Au4Ag3(001) surface (space group Immm), 10.0 Å slab; PBEsol; calculated E_gap: 0.00 eV
IrCo5 (space group P-62m), Zn at the Co position (Zn_Co) (next to 9 Co and 3 Ir), 1 of 30 replaced; r²SCAN; cell length a: 4.402 angstrom; c-axis lattice parameter: 4.100 angstrom; mean dopant–neighbour distance over the 12 closest atoms: 2.554 angstrom; change in average atomic volume: 0.418 %
Au5Ag2Cu (space group C2/m), neutral vacant Cu site (Va_Cu), 32-site supercell, all Δμ = 0 relative to the elemental phases; PBEsol; defect formation energy: 0.48 eV
Li2ZnSi (space group P63/mmc); r²SCAN; atomic volume: 15.6 Å^3/atom; vs experiment: Li2ZnSi (P-3m1): volume 16.06 Å³/atom (diffraction)
Hf2Mn3Ga (space group P63/mmc); r²SCAN; DOS within ~0.4 eV of EF: 0.843 states/eV per atom
Y5PtAu4 (space group P4/mmm), (110) surface, 10.0 Å film; MACE-MPA-0 (machine-learned potential); γ_surf: 0.83 J/m²
Sc3Pt2In(101) surface (space group P4/mmm), 9.4 Å slab; HISS; work function φ: 3.83 eV
YTaO4(100) surface (space group I41md), 10.4 Å slab; rMS-RPBEl (remark: doubtful: it includes the strain energy of another functional's geometry); γ_surf: 0.59 J/m²
ZrCoGe(001) surface (space group P4/nmm), 12.8 Å slab; r²SCAN; work function φ: 2.97 eV
Sr3In4Ge2(010) surface (space group C2/m), 6.9 Å slab; PBEsol; DOS within ~0.2 eV of EF: 0.584 states/eV per atom
SrCu2Sn(11-20) surface (space group P63/mmc), 8.8 Å slab; LDA; work function φ: 3.89 eV
CaAg2Ga2(100) surface (space group P4/nmm), 6.4 Å slab; WC (remark: doubtful: it includes the strain energy of another functional's geometry); γ_surf: 1.03 J/m²
SiGe (space group P21/m), (010) surface, 3.9 Å film, hydrogen-capped; PBEsol; calculated min. direct gap: 2.060 eV
Sr2GaSbP(010) surface (space group P21/m), 8.8 Å slab; HSE06; electron affinity χ: 2.98 eV
Nb5Te4 (space group I4/m), Al substituting for Nb (7-fold site), 6.67% Al; optB88-vdW (remark: doubtful: the cells may differ in a second way, such as a distortion that only some of them made, so their differences needn't come from the stated change); DOS within ~0.4 eV of EF: 0.554 states/eV per atom
ScAgGa (space group P-6m2), neutral vacant Sc site (Va_Sc), 36-site supercell, all Δμ = 0 relative to the elemental phases; r2SCAN-L (remark: doubtful: it includes the strain energy of another functional's geometry); defect formation energy: 2.10 eV